Crystal & Space group & Case & experimental value & Method & Ionization energy [eV] \\
\hline
KSb3S5 & P2_1/c & (11-1) slab & - & r²SCAN+rVV10 & 5.23 \\
niobium oxide NbO2 & P2_1/c & (100) slab & - & r²SCAN+rVV10 & 4.87 \\
2H-MoS2 & P63/mmc & (0001) surface & MoS2 (2H monolayer, P63/mmc): ionisation energy 6.02 eV (monolayer, UPS) & r²SCAN+rVV10 & 5.70 \\
lithium hydride LiH & P6_3/mmc & (0001) slab & - & r²SCAN & 5.00 \\
SOF2 & Pca21 & (100) surface & - & r²SCAN+rVV10 & 8.57 \\
Li2BaSiSe4 & I-42m & (100) slab & - & r²SCAN+rVV10 & 6.06 \\
beryllium tantalum oxide BeTa2O6 & P4_2/mnm & (100) slab & - & r²SCAN & 8.06 \\
mercury antimonide HgSb2 & Pna2_1 & (100) slab & - & r²SCAN & 4.53 \\
copper gold vanadium selenide Cu2AuVSe4 & P-42c & (100) slab & - & r²SCAN & 4.63 \\
lead tantalum oxide PbTa2O6 & Pnma & (101) slab & - & GGA-PBEsol & 5.59 \\
AgGaSi2P4 & I-42m & (102) slab & - & r²SCAN+rVV10 & 5.30 \\
platinum tin oxide Pt2SnO6 & C2/m & (201) slab & - & r²SCAN & 6.85 \\
2H-MoSe2 & - & (0001) slab & - & r²SCAN+D4 & 5.30 \\
hafnium tin sulfide HfSnS3 & P2_1/c & (100) slab & - & r²SCAN & 5.37 \\
Zn3Te2S & Cmc2_1 & (100) slab & - & r²SCAN & 5.76 \\
Ruddlesden-Popper Ba2SnO4 & - & (001) slab & - & r²SCAN & 3.84 \\
WB2S4 & P-3m1 & (0001) slab & - & r²SCAN+rVV10 & 5.42 \\
RbAsCl6 & F-43m & (110) surface & - & r²SCAN+rVV10 & 7.41 \\
indium aluminum bismuth antimonide In2Al3BiSb4 & R3m & (11-20) slab & - & r²SCAN+rVV10 & 4.84 \\
radium hafnium titanium oxide Ra2HfTiO6 & Fm-3m & (210) slab & - & r²SCAN & 5.22 \\
K2SnCl2F2 & Pnma & (010) slab & - & r²SCAN+rVV10 & 5.83 \\
CsRbZnPb intermetallic & Pnma & (100) slab & - & r²SCAN & 1.61 \\
Pb4Ta6O19 & I23 & (100) surface & - & r²SCAN & 7.12 \\
Na7Au9S8 & C2 & (001) surface & - & GGA-PBEsol & 4.12 \\